{"formula": "CdPbGeS4", "sg": "I-4, no. 82", "case": "+1.2% biaxial strain in the (001) plane", "xc": "PBEsol", "energy relative to the unstrained cell [meV/atom]": 0.707, "mean in-plane stress, positive in tension [GPa]": 0.363}
{"formula": "intermetallic Ag2Cd", "sg": "Immm, no. 71", "case": "-2.4% biaxial strain in the (001) plane", "xc": "PBE", "volume [Å³ per atom]": 18.6}
{"formula": "La2NiAl7", "sg": "I41md", "xc": "PBE", "volume [Å³ per atom]": 20.3}
{"formula": "Al2TeSe", "sg": "Cm", "xc": "PET-OMat-S+D3(BJ) (machine-learned potential)", "formation energy [eV per atom]": -0.45}
{"formula": "NbS2Cl2", "sg": "C2/m, no. 12", "xc": "HSE06@PBE", "theoretical smallest direct gap [eV]": 2.334}
{"formula": "ordered AlP0.5Sb0.5", "sg": "R3m, no. 160", "case": "-0.5% biaxial strain in the (10-10) plane", "xc": "PET-OMAD-S (machine-learned potential)", "lowest optical phonon at the zone centre (negative if imaginary) [cm⁻¹]": 69.36}
{"formula": "C14 Cr2Ta", "case": "+1.2% biaxial strain in the (11-20) plane", "xc": "PBE", "lattice constant a [Å]": 4.920, "lattice constant c [Å]": 8.140, "density [g/cm³]": 11.22, "mean distance to the nearest neighbour [Å]": 2.556, "shortest distance from Ta to its first shell of neighbours [Å]": 2.847, "longest distance from Ta to its first shell of neighbours [Å]": 3.089, "expt.": "unstrained Cr2Ta (C14, P63/mmc): density = 11.2 g/cm³; unstrained Cr2Ta (MgZn2 type (C14), P63/mmc): a = 4.932, c = 8.082 Å (quenched samples, X-ray diffraction)"}
{"formula": "CoNi2B3", "sg": "C2/m", "case": "at 1.5 GPa", "xc": "LDA", "density of states within about 0.4 eV of the Fermi level [states/eV per atom]": 0.359}
{"formula": "ZrWO5", "sg": "I4mm", "xc": "PBEsol", "electron effective mass [electron masses]": 0.43}
{"formula": "rubidium tin chloride Rb2SnCl6", "sg": "Fm-3m, no. 225", "case": "at 1 GPa", "xc": "PBEsol", "remark": "doubtful", "hole mass (harmonic mean over directions) [m_e]": 1.281}
{"formula": "scandium copper indium oxide ScCu2InO4", "sg": "P-3m1, no. 164", "xc": "PBE", "volume [Å³ per atom]": 13.7}
{"formula": "NiAs-type CrAs", "xc": "LDA", "volume [Å³ per atom]": 15.0, "expt.": "CrAs (Pnma): volume = 15.57 Å³/atom (diffraction)"}
{"formula": "strontium cadmium oxide SrCdO2", "sg": "P4/mmm, no. 123", "xc": "r²SCAN+rVV10", "density of states within about 0.2 eV of the Fermi level [states/eV per atom]": 0.072}
{"formula": "indium gallium aluminum antimonide In3GaAlSb5", "sg": "P1, no. 1", "case": "Cm order with 37% unlike pairs", "xc": "PBE", "volume [Å³ per atom]": 33.9}
{"formula": "zinc-blende SiGe", "sg": "F-43m", "xc": "GFN1-xTB (tight binding)", "shear modulus (Hill average) [GPa]": 39.11, "Young's modulus (Hill average) [GPa]": 100.2, "energy relative to the Cm structure [meV/atom]": 18.01}
{"formula": "wurtzite MnO", "case": "spins alternating (0001) planes", "xc": "PBEsol", "largest spin moment on one atom [μB]": 4.159, "energy relative to the ferromagnetic start [meV per Mn atom]": -263.0, "expt.": "MnO (Fm-3m): ordered moment = 4.8 μB (for Mn)"}
{"formula": "Na2CoNiO4", "sg": "P-3m1", "xc": "rSCAN", "theoretical band gap [eV]": 0.00}
{"formula": "MgNb3", "sg": "Pm-3n", "case": "+2% biaxial strain in the (001) plane", "xc": "PBE", "density of states within about 0.2 eV of the Fermi level [states/eV per atom]": 1.269}
{"formula": "titanium molybdenum nitride TiMoN2", "sg": "P-6m2, no. 187", "case": "at 4 GPa", "xc": "PET-OMAD-S (machine-learned potential)", "lowest optical phonon at the zone centre (negative if imaginary) [cm⁻¹]": 211.9}
{"formula": "La2BiFeO6", "sg": "P-6m2", "xc": "PBE", "magnetic moment [μB per atom]": 0.42}
{"formula": "cesium lithium molybdenum sulfide CsLiMoS4", "sg": "F-43m, no. 216", "xc": "r2SCAN", "hole mass (harmonic mean over directions) [m_e]": 1.250}
{"formula": "strontium lanthanum cobalt oxide SrLaCoO4", "sg": "Cmcm, no. 63", "xc": "PBE", "volume [Å³ per atom]": 13.1}
{"formula": "ordered Mg0.25Zn0.75S", "sg": "Pm, no. 6", "case": "-2.4% uniaxial strain along [010]", "xc": "PBEsol", "energy relative to the unstrained cell [meV/atom]": 3.193, "uniaxial stress, positive in tension [GPa]": -2.052}
{"formula": "SiBiI", "sg": "P3m1, no. 156", "xc": "MACE-MPA-0 (machine-learned potential)", "remark": "doubtful: it includes the strain energy of another functional's geometry", "formation energy [eV per atom]": 0.15}
{"formula": "ordered Ga0.75Al0.25Sb", "sg": "P1, no. 1", "case": "Cm order with 42% unlike pairs", "xc": "PBE+D3(BJ)", "volume [Å³ per atom]": 29.4}
{"formula": "Pb3Ta3C4Ge2", "sg": "P3m1, no. 156", "xc": "r²SCAN+rVV10", "volume [Å³ per atom]": 18.9}
{"formula": "ordered NiGe0.5Si0.5", "sg": "Pmn21, no. 31", "case": "-0.75% uniaxial strain along [001]", "xc": "vdW-DF-cx", "density of states within about 0.2 eV of the Fermi level [states/eV per atom]": 0.280}
{"formula": "thortveitite-type Mg2As2O7", "case": "-2% biaxial strain in the (001) plane", "xc": "PBEsol", "energy relative to the unstrained cell [meV/atom]": 4.086, "mean in-plane stress, positive in tension [GPa]": -2.770}
{"formula": "ordered Si0.25Ge0.75", "sg": "P-6m2, no. 187", "case": "+2% uniaxial strain along [1-100]", "xc": "LDA", "volume [Å³ per atom]": 21.5}
{"formula": "H2CdO2", "sg": "P-3m1, no. 164", "case": "+0.5% biaxial strain in the (0001) plane", "xc": "HSE06@PBE", "theoretical band gap [eV]": 3.28, "expt.": "H2CdO2 (P-3m1): band gap = 4.45 eV (nanostructure, 40 nm, optical absorption)"}
{"formula": "zirconium tantalum titanium silicide ZrTaTi2Si4", "sg": "Pmm2, no. 25", "xc": "PBEsol", "density of states within about 0.2 eV of the Fermi level [states/eV per atom]": 0.574}
{"formula": "Ca4PSbO", "sg": "I4mm, no. 107", "xc": "MACE-MPA-0 (machine-learned potential)", "remark": "without LO-TO splitting", "highest zone-center phonon [cm⁻¹]": 375}